First-principles data

[PBEsol] HfZrGe2O8 (Pmm2): density = 7.546 g/cm³, mean distance to the nearest neighbour = 2.087 Å, lattice constant a = 3.460 Å, lattice constant b = 4.925 Å, lattice constant c = 7.012 Å, mean distance from the Ge site to its 8 nearest neighbours = 2.097 Å
[PBE] Pb3Si (R3m): density = 7.250 g/cm³, mean distance to the nearest neighbour = 2.801 Å, lattice constant a = 4.663 Å, lattice constant c = 23.71 Å, mean distance from the Pb site to its 4 nearest neighbours = 2.941 Å
[PBE] La2FeScO6 (R-3): density = 6.277 g/cm³, mean distance to the nearest neighbour = 2.079 Å, lattice constant a = 5.689 Å, lattice constant c = 13.44 Å, mean distance from the Sc site to its 6 nearest neighbours = 2.087 Å
[PBEsol] TaSiC2 (R3m): density = 7.950 g/cm³, mean distance to the nearest neighbour = 1.956 Å, lattice constant a = 3.190 Å, lattice constant c = 16.57 Å, mean distance from the Ta site to its 4 nearest neighbours = 2.072 Å
[PBEsol] Cs2In2Br3Cl3 (Fmm2): density = 4.048 g/cm³, mean distance to the nearest neighbour = 2.884 Å, lattice constant a = 10.87 Å, lattice constant b = 11.39 Å, lattice constant c = 11.15 Å, mean distance from the In site to its 6 nearest neighbours = 2.785 Å
[PBEsol] LiAgH2O2 (Pm): density = 4.053 g/cm³, mean distance to the nearest neighbour = 1.361 Å, lattice constant a = 3.536 Å, lattice constant b = 3.263 Å, lattice constant c = 5.316 Å, β of the conventional cell = 96.16 °
[PBE+D3(BJ)] WSSe (R3m): density = 8.821 g/cm³, mean distance to the nearest neighbour = 2.451 Å, lattice constant a = 3.219 Å, lattice constant c = 18.56 Å, mean distance from the W site to its 6 nearest neighbours = 2.471 Å
[PBE] Rh2O3(II)-type In2O3: density = 7.229 g/cm³, mean distance to the nearest neighbour = 2.165 Å, lattice constant a = 8.069 Å, lattice constant b = 5.577 Å, lattice constant c = 5.668 Å, shortest distance from In to another atom = 2.159 Å [observed: a = 7.929, b = 5.482, c = 5.59 Å (powder, on the paper's own axes); In2O3 (cubic, Ia-3): density 7040 kg/m³, or 7.04 g/cm³]
[PBEsol] CaHf2Pb2 (P4/nmm): density = 9.829 g/cm³, mean distance to the nearest neighbour = 2.997 Å, lattice constant a = 4.459 Å, lattice constant c = 13.79 Å, mean distance from the Hf site to its first shell of neighbours = 3.044 Å
[PBEsol] Sr2AlTaO6 (C2/m): density = 6.764 g/cm³, mean distance to the nearest neighbour = 2.081 Å, lattice constant a = 9.526 Å, lattice constant b = 5.500 Å, lattice constant c = 5.500 Å, β of the conventional cell = 125.3 °
[PBE] AlGaP2 (P-4m2): density = 3.156 g/cm³, mean distance to the nearest neighbour = 2.383 Å, lattice constant a = 3.897 Å, lattice constant c = 10.99 Å, mean distance from the Al site to its 4 nearest neighbours = 2.382 Å
[r2SCAN] Ge7C5 (R3): density = 5.741 g/cm³, mean distance to the nearest neighbour = 1.860 Å, lattice constant a = 5.797 Å, lattice constant c = 16.95 Å, mean distance from the C site to its 4 nearest neighbours = 1.939 Å
[PBEsol] YAl3B2N6 (P3m1): density = 3.657 g/cm³, mean distance to the nearest neighbour = 1.850 Å, lattice constant a = 2.799 Å, lattice constant c = 18.44 Å, mean distance from the B site to its 6 nearest neighbours = 2.207 Å
[PBEsol] LiNCO (R3m): density = 1.901 g/cm³, mean distance to the nearest neighbour = 1.438 Å, lattice constant a = 3.223 Å, lattice constant c = 14.26 Å, mean distance from the Li site to its 6 nearest neighbours = 2.199 Å
[PBE] Cu2PF (P-4m2): density = 4.994 g/cm³, mean distance to the nearest neighbour = 2.207 Å, lattice constant a = 3.008 Å, lattice constant c = 6.508 Å, mean distance from the P site to its 4 nearest neighbours = 2.232 Å
[r2SCAN+rVV10] SnPtS2Se2 (C2/m): density = 6.353 g/cm³, mean distance to the nearest neighbour = 2.477 Å, lattice constant a = 13.37 Å, lattice constant b = 3.670 Å, lattice constant c = 6.349 Å, β of the conventional cell = 115.9 °
[PBEsol] Co3NiSi2 (Amm2): density = 7.738 g/cm³, mean distance to the nearest neighbour = 2.271 Å, lattice constant a = 3.949 Å, lattice constant b = 2.664 Å, lattice constant c = 11.90 Å, mean distance from the Si site to its 14 nearest neighbours = 2.540 Å
[LDA] NbGeO4 (I-4m2): density = 5.238 g/cm³, mean distance to the nearest neighbour = 1.964 Å, lattice constant a = 3.841 Å, lattice constant c = 9.866 Å, mean distance from the Nb site to its 6 nearest neighbours = 1.984 Å
[PBEsol] Ta8Nb2Si5 (C2/m): density = 11.43 g/cm³, mean distance to the nearest neighbour = 2.545 Å, lattice constant a = 20.32 Å, lattice constant b = 3.317 Å, lattice constant c = 7.859 Å, β of the conventional cell = 103.5 °
[PBEsol] half-Heusler HfNiPb: density = 12.86 g/cm³, mean distance to the nearest neighbour = 2.651 Å, lattice constant a = 6.123 Å, mean distance from the Pb site to its 4 nearest neighbours = 2.651 Å
[PBEsol] InGa2As3 (P3m1): density = 5.404 g/cm³, mean distance to the nearest neighbour = 2.479 Å, lattice constant a = 4.104 Å, lattice constant c = 10.09 Å, mean distance from the As site to its 4 nearest neighbours = 2.518 Å
[PBE] SrCaTiO4 (I4mm): density = 4.260 g/cm³, mean distance to the nearest neighbour = 2.081 Å, lattice constant a = 3.890 Å, lattice constant c = 12.34 Å, mean distance from the Ti site to its 6 nearest neighbours = 1.964 Å
[r2SCAN+rVV10] InB2N3 (Cmcm): density = 4.847 g/cm³, mean distance to the nearest neighbour = 1.545 Å, lattice constant a = 2.713 Å, lattice constant b = 15.54 Å, lattice constant c = 5.798 Å, mean distance from the In site to its 3 nearest neighbours = 2.030 Å
[r2SCAN] vacancy-ordered double perovskite Cs2SnCl6 (Fm-3m), -0.75% biaxial strain in the (001) plane: density = 3.497 g/cm³, mean distance to the nearest neighbour = 2.724 Å, shortest distance from Cl to its first shell of neighbours = 2.452 Å, longest distance from Cl to its first shell of neighbours = 2.457 Å, strain normal to the (001) plane = 0.713 %